Computed values

Q: What does DFT (PBEsol) give for the (10-10) surface of Hf2CO (R-3m) (5.6 Å film)?
A: The surface energy is 2.8 J/m2.

Q: What does PBE+D3(BJ)+SOC give for monoclinic GaAl3B2As5P (Cm) (remark: doubtful: it includes the strain energy of another functional's geometry)?
A: The formation energy is -0.2 eV/atom.

Task: estimate the optB86b-vdW result for the cubic BaPbSO6 (110) surface (F-43m) (film thickness 5.9 Å).
Answer: calculated band gap 0.0 eV

Q: What does TPSS give for tetragonal LaYAl2O6 (P4/mmm) (remark: doubtful: it includes the strain energy of another functional's geometry)?
A: The energy of mixing from LaAlO3 and YAlO3 in the Pm-3m structure is 4.069 meV/atom.

Task: estimate the rev-vdW-DF2 result for a Ta-on-Zr substitution in trigonal ZrPtS2Se2 (P3m1) (1 of 4 replaced).
Answer: lattice constant a 3.637 Å, lattice constant c 11.23 Å, mean distance from the doped site to its 6 nearest neighbours 2.554 Å and change in volume per atom -1.569 %

Q: What does rev-vdW-DF2 give for trigonal WMoSTe3 (P3m1) (+2.4% biaxial strain in the (0001) plane, indexed on the ordered cell)?
A: The lattice constant a is 3.523 Å and the lattice constant c is 13.44 Å.

Task: estimate the DFT (PBEsol) result for orthorhombic Si2P2S (Cmc21) (remark: without LO-TO splitting).
Answer: highest zone-center phonon 512 cm-1

Q: What does PW91 give for the tetragonal LaPt2GeSi (100) surface (P4/nmm) (film thickness 6.5 Å)?
A: The density of states within about 0.2 eV of the Fermi level is 0.638 states/eV per atom.

Task: estimate the DFT (PBEsol) result for a neutral vacancy on the Si sublattice in CaF2-type CoSi2 (supercell of 24 atoms).
Answer: mean outward shift of the defect site's first shell of neighbours -0.017 Å and largest shift of a host atom 0.017 Å

Q: What does LAK give for the (11-20) surface of SnGe2SeTe2 (P3m1) (4.2 Å film)?
A: The ionization potential is 4.9 eV.

Q: What does HSE06@PBE give for the (110) surface of 3C-SiC (F-43m) (10.8 Å film, hydrogen-capped)?
A: The calculated smallest direct gap is 2.860 eV.
When bulk SiC (3C, F-43m) is measured, the smallest direct gap is 6.0 eV (298 K).

Task: estimate the DFT (PBEsol) result for an As-on-O substitution (next to 1 Nb and 2 W) in orthorhombic Nb2WMoO8 (Pmmm) (6.25% As substitution).
Answer: density of states within about 0.4 eV of the Fermi level 0.445 states/eV per atom

Task: estimate the r2SCAN meta-GGA result for the cubic PtS2 (110) surface (Pa-3) (film thickness 10.3 Å).
Answer: surface energy 0.3 J/m2

Q: What does GFN1-xTB (tight binding) give for cubic ordered Sn0.375Si0.125Ge0.5 (P-43m)?
A: The volume is 27 Å³/atom.

Task: estimate the RPBE result for the orthorhombic V2RuCoSi2 (100) surface (Pmn21) (film thickness 7.4 Å) (remark: doubtful: it includes the strain energy of another functional's geometry).
Answer: surface energy 2.5 J/m2

Q: What does PBE+D3(BJ) give for the β-Si3N4 (0001) surface (film thickness 5.8 Å)?
A: The calculated smallest direct gap is 2.337 eV.
In experiments on bulk Si3N4 (cubic spinel, Fd-3m), the band gap is 4.8 eV (powder, soft X-ray absorption and emission spectroscopy).

Q: What does PET-OMat-S (machine-learned potential) give for orthorhombic ordered WGe0.5Si1.5 (Amm2)?
A: The formation energy is -0.2 eV/atom.

Task: estimate the rSCAN result for the corundum-type In2S3 (0001) surface (film thickness 8.8 Å) (remark: doubtful: it includes the strain energy of another functional's geometry).
Answer: surface energy 0.1 J/m2

Q: What does HSE06 hybrid DFT give for an Al-on-Cd substitution (site 2 of 2) in tetragonal Cd2MgZnTe4 (I-4) (1 of 8 replaced)?
A: The calculated widest gap near the Fermi level is 1.444 eV, the calculated gap between filled and empty levels is 0.000 eV and the largest spin moment on one atom is 0.085 μB.

Task: estimate the PBE+D3 result for a neutral vacancy on the S sublattice in a sheet of GaS (supercell of 36 atoms).
Answer: ionization potential 5.8 eV

Task: estimate the r2SCAN meta-GGA result for Nb12Al2GaSn (Fm-3).
Answer: density of states within about 0.4 eV of the Fermi level 1.167 states/eV per atom and energy of mixing from Nb6AlGa and Nb6AlSn in the Pm-3 structure 0.195 meV/atom

Task: estimate the DFT-LDA result for a 2D sheet of monoclinic SnCuO2 (Cm) (1 layer thick).
Answer: calculated band gap 0.0 eV

Q: What does r2SCAN meta-GGA give for a (001) surface slab of ordered Hf0.5Zr0.5Si (around 12 Å in thickness, indices relative to the ordered structure's axes, outermost Zr exchanged for Sc)?
A: The work function is 3.0 eV.

Q: What does revPBE give for the (010) surface of Ni2GeSi (Pmc21) (16.9 Å film) (remark: doubtful: it includes the strain energy of another functional's geometry)?
A: The surface energy is 1.9 J/m2.